Simulation summary

Within PET-OMat-S (machine-learned potential), monoclinic ordered Sn0.0625Si0.4375Ge0.5 in Pm (under biaxial strain of -2% in the (100) plane) is found to have a cell volume per atom of 22 Å³/atom. Within MACE-MPA-0 (machine-learned potential), rhombohedral Fe1 Ni3 in R-3m is found to have a cell volume per atom of 11 Å³/atom. In experiments on Fe1 Ni3 (Pm-3m), the volume is 11.14 Å³/atom (diffraction). rhombohedral C1 N1 Zr3 in R-3 was studied in PET-OMat-S (machine-learned potential), where its cell volume per atom equals 15 Å³/atom. orthorhombic ordered Ge0.5Si0.5O2 in Cmmm (under biaxial strain of +1% in the (100) plane) was studied in PET-MAD-S 1.6+D3(BJ) (machine-learned potential), where its cell volume per atom equals 9 Å³/atom. Within PBE, rhombohedral Ni1 Pd1 in R-3m (under biaxial strain of -1.5% in the (0001) plane) is found to have a cell volume per atom of 13 Å³/atom. Within PBEsol, cubic magnesium scandium sulfide (MgSc2S4) in Fd-3m (I-42d symmetry prior to optimization) is found to have a cell volume per atom of 21 Å³/atom. In experiments on it, the volume is 21.43 Å³/atom (diffraction). Within CHGNet 0.3.0 (machine-learned potential), cubic Laves phase ThRu2 (under biaxial strain of +2% in the (001) plane) is found to have a cell volume per atom of 19 Å³/atom. When unstrained ThRu2 (Fd-3m) is measured, the volume is 18.67 Å³/atom (diffraction). Within r2SCAN, orthorhombic Mo1 Nb1 P3 Ta1 in Amm2 is found to have a cell volume per atom of 15 Å³/atom. V2MnO3F3 in Pmn21 was studied in PBE+U, where its cell volume per atom equals 12 Å³/atom. monoclinic Mg6 O7 Zn1 in C2/m was studied in rigid-ion Morse (force field), where its cell volume per atom equals 9 Å³/atom. Within r2SCAN+rVV10, tetragonal bismuth ferrite (2 GPa) is found to have a cell volume per atom of 13 Å³/atom. Experiment gives BiFeO3 (R3c) at ambient pressure a volume of 12.48 Å³/atom (diffraction). Within rigid-ion Morse (force field), monoclinic ordered Zr0.25Ti0.75O2 in Pm (+1% [100] uniaxial strain) is found to have a cell volume per atom of 18 Å³/atom. monoclinic ordered Ga0.5Al0.5P0.25As0.75 in Cm was studied in PBEsol, where its cell volume per atom equals 22 Å³/atom. Within SevenNet-l3i5 (machine-learned potential), monoclinic ordered Na0.5Li1.5CO3 in C2/m (12 GPa) is found to have a cell volume per atom of 8 Å³/atom. Within r2SCAN, hexagonal tin carbide (SnC) in P6_3mc (under biaxial strain of +2% in the (0001) plane) is found to have a cell volume per atom of 17 Å³/atom. Within PBEsol, tetragonal ordered Sn0.5Ge2.5N4 in I-4 is found to have a cell volume per atom of 12 Å³/atom. Within PET-OMAD-S (machine-learned potential), monoclinic C7 Ge1 Si8 in Pm (-1.5% [010] uniaxial strain) is found to have a cell volume per atom of 11 Å³/atom. Within optB88-vdW, CuAlTe2 in I-42d is found to have a cell volume per atom of 28 Å³/atom. NiS in F-43m was studied in PET-OMat-S (machine-learned potential), where its cell volume per atom equals 16 Å³/atom. In the lab, NiS (R3m) shows a volume of 14.02 Å³/atom (diffraction). Within PBEsol, HfZrTi2Ge4Si4 in C222 (-0.75% uniaxial strain along [010]) is found to have a cell volume per atom of 16 Å³/atom. monoclinic Bi1 Ca2 O6 Ta1 in P2_1/c was studied in PBE, where its cell volume per atom equals 14 Å³/atom. Within PET-OMat-S (machine-learned potential), tetragonal Al7 Ca1 Ge1 Sr1 in P4mm is found to have a cell volume per atom of 22 Å³/atom. rhombohedral B6 Co12 Nd1 in R-3m was studied in PBE, where its cell volume per atom equals 10 Å³/atom. trigonal Al3 Cu2 in P-3m1 (under biaxial strain of +1.6% in the (0001) plane) was studied in PBE, where its cell volume per atom equals 15 Å³/atom.